{"compound": "trigonal K2PdNiH6", "space_group": "P-3m1, #164", "method": "MACE-MPA-0 (machine-learned potential)", "atomic volume [Å3/atom]": 13.5}
{"compound": "trigonal Nb2C", "space_group": "P-3m1, #164", "method": "vdW-DF2", "atomic volume [Å3/atom]": 14.9}
{"compound": "rhombohedral ordered Hf0.2Ti0.8C", "space_group": "R-3m, #166", "system": "uniaxial strain ∥ [11-20]: +1.5%", "method": "GGA-PBEsol", "atomic volume [Å3/atom]": 10.5}
{"compound": "trigonal MnPdPtO6", "space_group": "P-31c, #163", "system": "magnetic ordering: ferromagnetic", "method": "r2SCAN+rVV10", "atomic volume [Å3/atom]": 11.1}
{"compound": "1T-PdTe2", "system": "(10-10) in-plane biaxial strain of -3%", "expt.": "unstrained PdTe2 (P-3m1): volume 23.90 Å³/atom (113 K, diffraction)", "method": "r2SCAN+SOC", "atomic volume [Å3/atom]": 24.4}
{"compound": "tetragonal ScNbMnFe", "space_group": "P42/mmc, #131", "system": "(001) in-plane biaxial strain of +3%", "method": "GGA-PBEsol", "atomic volume [Å3/atom]": 14.7}
{"compound": "orthorhombic CaBrCl", "space_group": "Cmmm, #65", "method": "r²SCAN", "atomic volume [Å3/atom]": 31.0}
{"compound": "ZrSnSe2S2", "space_group": "P-4", "system": "at 3 GPa", "method": "GGA-PBEsol", "atomic volume [Å3/atom]": 25.2}